Computed values

1. Mg2RhPt in P4/mmm: r2SCAN elastic constant (C11) 228 GPa, elastic constant (C12) 66.5 GPa, elastic constant (C13) 113 GPa, elastic constant (C33) 153 GPa, elastic constant (C44) 85.9 GPa, elastic constant (C66) 57.0 GPa
2. orthorhombic PdErP in Pnma: r2SCAN states at the Fermi level 0.022 per eV per atom
3. tetragonal InGeNbO6 in P42nm: r2SCAN shifted to the HSE06 gap refractive index at 589 nm (across c) 2.15, refractive index at 589 nm (along c) 2.22
4. monoclinic AgSeF5 in Cc: r2SCAN shifted to the HSE06 gap refractive index at long wavelengths 1.64, electronic permittivity 2.70, refractive index at 589 nm 1.66, birefringence at long wavelengths 0.136, birefringence at 589 nm 0.146, Abbe number 46
5. rhombohedral MgAg3Na3Br8 in R-3m: HSE06 computed band gap 3.8 eV
6. tetragonal CuPt2Ni in P4/mmm: r2SCAN magnetic moment 0.3 μB/atom
7. NiInGa4 in P21/m: r2SCAN quadrupole coupling size (In) 211 MHz, highest NQR line (In) 32.5 MHz
8. rhombohedral CrBiO3 in R-3c: HSE06 computed least direct gap 2.65 eV, computed band gap with spin-orbit coupling 2.32 eV [experiment: CrBiO3 (monoclinic distorted perovskite, C2/c): band gap 1.4 eV (powder, soft X-ray emission and absorption)]